Computed values

[DFT-r2SCAN] Al3GeP2 in I-4m2: average volume per atom = 21.5 Å³/atom
[DFT-r2SCAN] Hf2NiSi4SbTe in Cmmm: average volume per atom = 17.8 Å³/atom
[r2SCAN+rVV10] CsSn15Te15I in P1: average volume per atom = 33.4 Å³/atom
[DFT (LDA)] Ni3Ga2Sb in P6/mmm: average volume per atom = 14.2 Å³/atom
[DFT-r2SCAN] Tl2Pb4La4Ti5O21 in P4/m: average volume per atom = 15.1 Å³/atom
[r2SCAN+U] MgV3O7 in Pnma: average volume per atom = 12.0 Å³/atom
[r2SCAN+D4] Li2Ag15GaBr18 in P31m, spin polarisation off: average volume per atom = 27.0 Å³/atom
[DFT-HSE06] silver aluminium sulfide (AgAlS2) in Pna21: average volume per atom = 21.5 Å³/atom [experiment: AgAlS2 (P3m1): volume 18.14 Å³/atom (diffraction)]
[r2SCAN+rVV10] GaSe2 in P-1: average volume per atom = 25.6 Å³/atom
[r2SCAN+rVV10] RbAu in F-43m: average volume per atom = 56.6 Å³/atom [experiment: RbAu (Pm-3m): volume 34.41 Å³/atom (293 K, diffraction)]
[DFT-HSE06] Mg2Au3NbO6 in C2/m: average volume per atom = 12.9 Å³/atom
[r2SCAN+rVV10] BeZnAsI in Pna21: average volume per atom = 23.6 Å³/atom
[DFT-r2SCAN] MgTa2B6 in P6/mmm: average volume per atom = 9.3 Å³/atom
[DFT-r2SCAN] MgTi3O7 in P-1: average volume per atom = 10.4 Å³/atom
[DFT-r2SCAN] In2TeSe2 in R3m: average volume per atom = 30.8 Å³/atom
[r2SCAN+rVV10] ordered In0.5Ga0.5Te in P-3m1: average volume per atom = 33.2 Å³/atom
[DFT-r2SCAN] RbKCu2Te2 in P2/m: average volume per atom = 31.4 Å³/atom
[DFT-r2SCAN] Ac4CdP4Te in P3m1: average volume per atom = 31.9 Å³/atom
[DFT (LDA)] Sc4Zr2Cu8Be12Zn3 in I4/mmm: average volume per atom = 11.8 Å³/atom
[DFT-r2SCAN] Mn3TiN4 in Pm-3m: average volume per atom = 9.3 Å³/atom
[DFT-PBEsol] TaWTcC2N in Amm2: average volume per atom = 10.2 Å³/atom
[DFT-r2SCAN] Hf5TaPt6In4Sb2 in C2: average volume per atom = 21.2 Å³/atom
[DFT (LDA)] cubic mercury telluride: average volume per atom = 33.3 Å³/atom [experiment: volume 33.85 Å³/atom (diffraction)]
[DFT-r2SCAN] ScCrO4Cl in P-1: average volume per atom = 14.3 Å³/atom
[r2SCAN+rVV10] BeWH4CO4 in P63mc: average volume per atom = 10.8 Å³/atom
[r2SCAN+rVV10] Mg2PN3 in Cmc21: average volume per atom = 10.7 Å³/atom [experiment: volume 10.87 Å³/atom (diffraction)]
[DFT-HSE06] Sr8Ga16S31 in P1: average volume per atom = 24.1 Å³/atom
[r2SCAN+rVV10] Cs6TlPb5Br18 in P-1: average volume per atom = 39.1 Å³/atom
[DFT-r2SCAN] Zn2Be3Te5 in P21: average volume per atom = 24.9 Å³/atom
[DFT-r2SCAN] Sr2Nb2O7 in Pnma, no spin: average volume per atom = 14.0 Å³/atom [experiment: Sr2Nb2O7 (Cmc21): volume 13.58 Å³/atom (diffraction)]
[DFT-r2SCAN] ordered In0.5Al0.5Cl2 in P21/c: average volume per atom = 29.8 Å³/atom [experiment: In0.5Al0.5Cl2 (Pnma): volume 29.78 Å³/atom (298 K, diffraction)]
[DFT-r2SCAN] gallium(III) sulfide (Ga2S3) in I-4: average volume per atom = 23.0 Å³/atom [experiment: Ga2S3 (Cc): volume 21.34 Å³/atom (294 K, diffraction)]